Computed values

## hafnium tin sulfide (HfSnS4) (space group #7)
r2SCAN meta-GGA results
V/N: 20.9 A^3/atom

## barium antimonide (BaSb2) (space group #205)
DFT (PBE) results
V/N: 46.9 A^3/atom
experiment: BaSb2 (P21/m): volume 34.73 Å³/atom (293 K, diffraction)

## F2 Mo1 O4 Sn1 (space group #47), under an applied pressure of 6 GPa
DFT (PBE) results
V/N: 15.0 A^3/atom

## selenium (space group #12), under an applied pressure of 1.5 GPa
r2SCAN meta-GGA results
V/N: 22.3 A^3/atom
experiment: Se (P21/c) at ambient pressure: volume 29.25 Å³/atom (150 K, diffraction)

## ζ′-Ag2Ga
PET-OMat-S (machine-learned potential) results
V/N: 17.3 A^3/atom

## Cs2TaNbO6 (space group P4/mmm)
r2SCAN meta-GGA results
V/N: 13.9 A^3/atom

## intermetallic CoAgCu2 (space group #166)
DFT (PBEsol) results
V/N: 12.6 A^3/atom

## MnP-type nickel monosilicide (space group #62), (001) in-plane biaxial strain of +2.4%
SevenNet-l3i5 (machine-learned potential) results
V/N: 12.3 A^3/atom
experiment: unstrained NiSi (Pnma): volume 12.09 Å³/atom (diffraction)

## ordered Zr0.5Ti0.5O2 (space group #115)
PET-OMat-S (machine-learned potential) results
V/N: 10.9 A^3/atom

## rhodium silicide (space group #14), (100) in-plane biaxial strain of -0.5%
DFT (PBE) results
V/N: 13.5 A^3/atom
experiment: unstrained RhSi (P21/c): volume 13.04 Å³/atom (diffraction)

## wurtzite indium nitride, (11-20) in-plane biaxial strain of -3.6%
DFT (PBE) results
V/N: 15.7 A^3/atom
experiment: unstrained InN (P63mc): volume 15.39 Å³/atom (diffraction)

## gray tin (tin)
PBE+D3(BJ) results
V/N: 36.0 A^3/atom
experiment: volume 34.19 Å³/atom (diffraction)

## klockmannite CuSe (space group P63/mmc), at 5 GPa
DFT (PBE) results
V/N: 19.5 A^3/atom
experiment: CuSe (P63/mmc) at ambient pressure: volume 19.31 Å³/atom (diffraction)

## potassium lanthanum zirconium oxide (KLaZr2O6) (space group #121), under an applied pressure of 1.5 GPa
MACE-MPA-0 (machine-learned potential) results
V/N: 14.1 A^3/atom

## gallium aluminum oxide (GaAlO3) (space group #8), (100) in-plane biaxial strain of +1%
PET-OMat-S (machine-learned potential) results
V/N: 10.4 A^3/atom

## HfNiSi4 (space group P2/c)
DFT (PBEsol) results
V/N: 14.6 A^3/atom

## B5 N6 Sb1 (space group #156)
r2SCAN+D3(BJ)-ATM+SOC results
V/N: 10.9 A^3/atom

## Nd2Mn3Ga9 (space group Cmcm)
DFT (PBE) results
V/N: 17.6 A^3/atom

## C1 N4 Ti3 V2 (space group #166), uniaxial strain ε = +2.4% along [11-20]
GFN1-xTB (tight binding) results
V/N: 8.5 A^3/atom

## Ga2 Ge1 Mg1 N4 (space group #25), (001) in-plane biaxial strain of +1%
DFT (PBEsol) results
V/N: 11.7 A^3/atom

## Si5C3Ge2 (space group R3m), +1% biaxial strain in the (0001) plane
DFT (PBE) results
V/N: 14.1 A^3/atom

## ordered Ta0.5Nb0.5N (space group #44), uniaxial strain ε = +1% along [001]
AM05 results
V/N: 10.8 A^3/atom

## MgCd2ZnTe4 (space group Cm)
MACE-MPA-0+D3(BJ) (machine-learned potential) results
V/N: 32.9 A^3/atom

## ordered Mg0.5Zn0.5O (space group #26)
WC results
V/N: 12.0 A^3/atom

## tin aluminum tantalum oxide (Sn2AlTaO6) (space group #123)
MACE-MPA-0 (machine-learned potential) results
V/N: 12.4 A^3/atom

## ordered ScGa0.5Al0.5O3 (space group #187)
DFT (PBE) results
V/N: 11.0 A^3/atom

## tantalum tungsten chromium carbide (TaWCrC) (space group #164), uniaxial strain ε = +1.2% along [0001]
PET-MAD-S 1.6 (machine-learned potential) results
V/N: 13.1 A^3/atom

## intermetallic RuIrNiCu (space group #25), uniaxial strain ε = -0.5% along [100]
PET-OMat-S (machine-learned potential) results
V/N: 12.9 A^3/atom

## Hf3 N8 Si3 (space group #146)
PET-OMAD-S (machine-learned potential) results
V/N: 11.6 A^3/atom

## molybdenum niobium sulfide (MoNbS4) (space group #187), (0001) in-plane biaxial strain of +2.4%
PBE+D3(BJ) results
V/N: 18.8 A^3/atom

## ordered KTa0.5Nb0.5O3 (space group #160)
SevenNet-0 (machine-learned potential) results
V/N: 13.4 A^3/atom

## intermetallic PdIr (space group #166), (0001) in-plane biaxial strain of +1.2%
PET-OMat-S (machine-learned potential) results
V/N: 15.1 A^3/atom